{"formula": "Er4NaGe4(121) surface", "sg": "Pnma, No. 62", "xc": "r2SCAN", "work function [eV]": 2.40}
{"formula": "PtSnO4", "sg": "I41md", "xc": "HSE06", "calculated band gap [eV]": 2.68}
{"formula": "Ag2InBSe4", "sg": "I-4", "xc": "HSE06", "complexity factor of the electrons in HSE06": 0.9, "electron mass in HSE06, in the lightest direction [mₑ]": 0.14, "electron mass in HSE06, in the heaviest direction [mₑ]": 0.14, "least vertical distance from the electrons' band to the next, near its edge, in HSE06 [eV]": 1.55, "assured complexity factor of the electrons in HSE06": 0.9, "assured density-of-states mass of the electrons in HSE06 [mₑ]": 0.13}
{"formula": "CuCo8Hf3", "sg": "R3m, No. 160", "case": "u: 6.9, double counting: fixed, bands: pbesol, kelvin: 600", "xc": "PBEsol+DMFT at 600 K with U = 6.9 eV and a fixed double counting", "resistivity's change with a tenth of the assumed scattering rate [%]": 54}
{"formula": "CrCa5N5", "sg": "C2/m, No. 12", "xc": "r²SCAN+rVV10", "shear modulus [GPa]": 34, "Young's modulus [GPa]": 86}
{"formula": "β-GaSe", "sg": "P63/mmc", "case": "temperature: 600, carriers: electrons, doping: 19", "xc": "strained cells' stresses (r²SCAN+rVV10)", "longitudinal modulus, as AMSET was given it [GPa]": 58}
{"formula": "Ni2HoGe2", "sg": "I4/mmm, No. 139", "xc": "r²SCAN+rVV10", "shear modulus [GPa]": 56, "Young's modulus [GPa]": 148}
{"formula": "Th3N4", "sg": "R-3m", "xc": "r²SCAN+rVV10", "calculated band gap [eV]": 1.73, "experimental value": "band gap 1.7 eV"}
{"formula": "CaGaTiP3O12", "sg": "R3c, No. 161", "xc": "r²SCAN+U", "magnetic moment [μB per atom]": 0.00}
{"formula": "Ra2MnTiO5", "sg": "Ima2", "xc": "r²SCAN+U", "calculated least direct gap [eV]": 2.02}
{"formula": "GaNi6Ti(113) surface", "sg": "P4/mmm, No. 123", "case": "spin polarization neglected", "xc": "PBEsol", "work function [eV]": 4.78}
{"formula": "cadmium diarsenide", "sg": "P-3m1, No. 164", "xc": "r²SCAN+D4", "formation energy [eV per atom]": 0.08, "experimental value": "CdAs2 (tetragonal, I4122): formation enthalpy -17.5 kJ/mol, or -0.0605 eV/atom (298 K)"}
{"formula": "Al3Th", "sg": "P63/mmc, No. 194", "xc": "r2SCAN", "formation energy [eV per atom]": -0.43, "experimental value": "formation enthalpy -26.7 kcal/mol, or -0.289 eV/atom (298 K)"}
{"formula": "GaCd2CuTe4", "sg": "I-4, No. 82", "xc": "HSEsol", "remark": "without LO-TO splitting", "highest zone-center phonon [cm⁻¹]": 215}
{"formula": "theta-aluminum oxide", "xc": "HSE06", "volume [Å³ per atom]": 9.3, "experimental value": "volume 9.37 Å³/atom (diffraction)"}
{"formula": "Co5Mg2B4(120) surface", "sg": "Pbam, No. 55", "xc": "r2SCAN", "surface energy [J/m²]": 2.21}
{"formula": "PrPS", "sg": "Pnma, No. 62", "xc": "HSE06", "remark": "4f levels left out", "calculated least direct gap [eV]": 1.23}
{"formula": "GaZnAgTe3(150) surface", "sg": "C2221, No. 20", "xc": "r²SCAN+rVV10", "surface energy [J/m²]": 0.49}
{"formula": "SnBaGe3O9", "sg": "P-6c2, No. 188", "xc": "HSE06", "calculated least direct gap [eV]": 5.00}
{"formula": "CrMn5O8", "sg": "C2/m, No. 12", "xc": "r2SCAN", "formation energy [eV per atom]": -2.14}
{"formula": "AuAs2", "sg": "C2/c, No. 15", "xc": "r2SCAN", "calculated band gap [eV]": 0.00}
{"formula": "Ga2Cu2Se3S", "sg": "C2, No. 5", "xc": "HSE06", "calculated least direct gap [eV]": 1.54, "experimental value": "CuGaS0.5Se1.5 (alloy, I-42d): optical gap 1.67 eV (absorption)"}
{"formula": "HgAuSeF", "sg": "Pmma", "case": "(013) surface", "xc": "r2SCAN", "remark": "perhaps lowered by a distortion", "surface energy [J/m²]": 0.13}
{"formula": "Sn2TlTe3", "sg": "P-3m1, No. 164", "case": "spin-orbit: if heavy", "xc": "Ziman's formula (on r²SCAN's electron-phonon coupling, with PBEsol's spin-orbit correction)", "rise of the phonon-limited resistivity with temperature at 300 K in r2SCAN, with any correction for spin-orbit coupling [% per K]": 0.338}
{"formula": "alpha-lithium aluminum oxide", "sg": "R-3m, No. 166", "case": "temperature: 300, carriers: electrons, doping: 19", "xc": "r2SCAN", "mobility of electrons at 300 K by AMSET along the second-best axis [cm²/(V s)]": 145, "share of polar phonons in the pure crystal's scattering of electrons at 300 K [%]": 83, "rate at which polar phonons scatter electrons in the pure crystal at 300 K [per ps]": 21.4, "mobility with 10¹⁹ electrons per cm³ at 300 K by AMSET [cm²/(V s)]": 81, "conductivity with 10¹⁹ electrons per cm³ at 300 K by AMSET [S/cm]": 130, "peak power factor with electrons at 300 K by AMSET along the best axis [μW/(cm K²)]": 5.1}
{"formula": "HgAg2SiSeS3", "sg": "Pmn21, No. 31", "xc": "HSE06", "calculated band gap [eV]": 1.42}
{"formula": "mcbirneyite (copper(II) orthovanadate)", "xc": "harmonic phonons (r²SCAN+U, with PBEsol+U's Born charges)", "lowest optical phonon at Γ (negative if imaginary) by r2SCAN+U [cm⁻¹]": 64, "highest phonon at Γ without the LO shift by r2SCAN+U [cm⁻¹]": 916, "lowest phonon among the waves that double the cell (negative if imaginary) by r2SCAN+U [cm⁻¹]": 51, "most imaginary phonon (negative, or 0 if there is none) by r2SCAN+U [cm⁻¹]": 0, "top of the phonon spectrum by r2SCAN+U [cm⁻¹]": 966, "mean phonon frequency by r2SCAN+U [cm⁻¹]": 381}
{"formula": "BeSiAsP", "sg": "Cc, No. 9", "xc": "r2SCAN", "lattice thermal conductivity along a at 300 K by the Boltzmann equation in r2SCAN [W/(m K)]": 74.57, "lattice thermal conductivity along b at 300 K by the Boltzmann equation in r2SCAN [W/(m K)]": 74.67, "lattice thermal conductivity along c at 300 K by the Boltzmann equation in r2SCAN [W/(m K)]": 79.79, "free path beyond which half of the heat is carried at 300 K by the Boltzmann equation in r2SCAN [nm]": 557.7, "mean lattice thermal conductivity with one isotope of each element at 300 K by the Boltzmann equation in r2SCAN [W/(m K)]": 76.57, "share of the heat-carrying phonons' scattering that is by four-phonon collisions at 300 K by the Boltzmann equation in r2SCAN [%]": 5.3}
{"formula": "MgMnZr2O6", "sg": "R3", "xc": "Meep, on r²SCAN with the gap of HSE06", "wire-grid extinction ratio at 248 nm [dB]": 3.5, "wire-grid transmittance at 248 nm [%]": 87}
{"formula": "Sr2ZrO4", "sg": "P42/ncm", "case": "(111) surface", "xc": "r2SCAN", "surface energy [J/m²]": 1.10}
{"formula": "Sc4CaGe3O13", "sg": "P63, No. 173", "xc": "Boltzmann equation in r²SCAN", "share of the lattice thermal conductivity that is tunnelling between modes at 300 K by the Boltzmann equation in r2SCAN [%]": 36.32, "ratio of the best direction's lattice thermal conductivity to the worst's at 300 K by the Boltzmann equation in r2SCAN": 1.88, "lattice thermal conductivity in its worst direction at 300 K by the Boltzmann equation in r2SCAN [W/(m K)]": 1.85, "mean width of the phonons, as a share of their frequency, at 300 K by the Boltzmann equation in r2SCAN [%]": 2.96, "mean lattice thermal conductivity in r2SCAN at 300 K [W/(m K)]": 2.39}
{"formula": "Mn3WO6", "sg": "R-3", "xc": "r²SCAN+U+rVV10, with HSE06's ε∞", "static dielectric constant": 29.2}